r2SCAN meta-GGA gives Rh4NiAu (P4/mmm) a cell volume per atom of 13.9 Å3/atom.
DFT-LDA gives IrCo3Nb4 (No. 139) a cell volume per atom of 13.9 Å3/atom.
SCAN+rVV10 gives Ta3C2 (No. 167) a cell volume per atom of 12.6 Å3/atom.
MACE-MPA-0 (machine-learned potential) gives CaBa3Si8 (No. 155) a cell volume per atom of 24.4 Å3/atom.
DFT (PBEsol) predicts that SrYScTe4 (P2/m) (+1.6% biaxial strain in the (001) plane) has a cell volume per atom of 35.2 Å3/atom.
DFT (PBEsol) predicts that KCoTe2 (R3m) has a cell volume per atom of 25.6 Å3/atom.
TM gives Al3CuPd2 (No. 164) a cell volume per atom of 13.7 Å3/atom.
DFT (PBEsol) gives TaLi3O4 (No. 12) a cell volume per atom of 9.3 Å3/atom. In experiments on TaLi3O4 (C2/c), the volume is 9.43 Å³/atom (293 K, diffraction).
r2SCAN+rVV10 gives SrCo2P2 (P3221) a cell volume per atom of 15.9 Å3/atom. Experimentally, SrCo2P2 (I4/mmm) has a volume of 16.71 Å³/atom (diffraction).
PBEsol+D3(BJ) gives AgCu4Sr (No. 160) a cell volume per atom of 15.5 Å3/atom.
DFT (PBEsol) predicts that Ti3Pt (Pm-3n) (-1% biaxial strain in the (111) plane) has a cell volume per atom of 15.3 Å3/atom. In experiments on unstrained Ti3Pt (Pm-3n), the volume is 15.91 Å³/atom (diffraction).
PET-OMAD-S (machine-learned potential) gives Hf2Si (No. 140) ((001) in-plane biaxial strain of +2.4%) a cell volume per atom of 18.8 Å3/atom.
DFT (PBEsol) predicts that TiBaAs2O8 (No. 164) has a cell volume per atom of 15.2 Å3/atom.
HSE06 hybrid DFT gives Co2LaAs2 (No. 69) (remark: doubtful) a cell volume per atom of 18.7 Å3/atom. In experiments on Co2LaAs2 (I4/mmm), the volume is 17.21 Å³/atom (298 K, diffraction).
DFT-LDA gives Ga2InNaS4 (No. 87) a cell volume per atom of 22.2 Å3/atom.
r2SCAN meta-GGA gives LaMgSi (I41md) a cell volume per atom of 25.6 Å3/atom.
TPSS predicts that VP (No. 109) has a cell volume per atom of 13.1 Å3/atom. As measured, VP (P63/mmc) has a volume of 13.62 Å³/atom (diffraction).
optB86b-vdW gives In2AlYN4 (No. 111) a cell volume per atom of 14.8 Å3/atom.
HSE06 hybrid DFT gives Sn2Cd2AsSb3 (No. 5) a cell volume per atom of 33.0 Å3/atom.
DFT (PBEsol) gives RbP3 (I4/mcm) a cell volume per atom of 32.0 Å3/atom.
rMS-RPBEl gives CuRhS2 (P-3m1) a cell volume per atom of 15.2 Å3/atom.
rVV10 gives V2BC (Amm2) a cell volume per atom of 8.8 Å3/atom.
r2SCAN meta-GGA predicts that Ta2Nb (C2/m) has a cell volume per atom of 18.1 Å3/atom.
r2SCAN meta-GGA gives CaZnPH (R-3m) a cell volume per atom of 16.6 Å3/atom.